crystal, symmetry, system, method, remark, result, measured
Ca2AuP, "Fm-3m, No. 225", -, PET-OMAD-S (machine-learned potential), -, enthalpy of formation -0.9 eV atom⁻¹, -
Ag2SrO2, C2/c, -, GGA-PBEsol, -, crystallographic density D_x 6.719 g/cc; average distance from each atom to its closest neighbor 2.130 angstrom; cell angle beta (conventional cell) 126.9 degrees, -
CsLiZnF6, "P312, No. 149", -, r²SCAN, without LO-TO splitting, highest Γ-point phonon frequency 485 cm-1, -
CaY2GeO6, "R-3, No. 148", -, GGA-PBEsol, without LO-TO splitting, highest Γ-point phonon frequency 662 cm-1, -
Pb3SSe2, "P-3m1, No. 164", -, r²SCAN, doubtful, hole effective mass (harmonic mean over directions) 0.140 m_0, -
Tl2PtBr2Cl4, "I4/mmm, No. 139", -, WC, -, V/N 26 Å³/atom, -
ordered ZnS0.8Se0.2, "Cm, No. 8", -, HSE, -, V/N 21 Å³/atom, -
NiAu2CuSn2, "Immm, No. 71", at 16 gigapascals, r²SCAN, -, density of states within about 0.2 eV of the Fermi energy 0.353 states/eV per atom, -
AlBP2, "Pmc21, No. 26", -, r²SCAN, -, enthalpy of formation -0.4 eV atom⁻¹, -
zircon LuVO4, -, "+2.4% [001] uniaxial strain, lateral dimensions fixed", r2SCAN+D3(BJ)-ATM+SOC, -, computed E_gap 3.3 eV, unstrained LuVO4 (I41/amd): band gap = 3.79 eV (normal-incidence reflectance maximum)
rock-salt GaN, "Fm-3m, No. 225", biaxially strained by +3% in the (110) plane, HSE, -, computed E_gap 1.3 eV, "unstrained GaN (wurtzite, P63mc): band gap = 3.4 eV (optical)"
Zr4ZnC2Sb, P-6m2, -, GGA-PBEsol, -, enthalpy of formation -0.7 eV atom⁻¹, -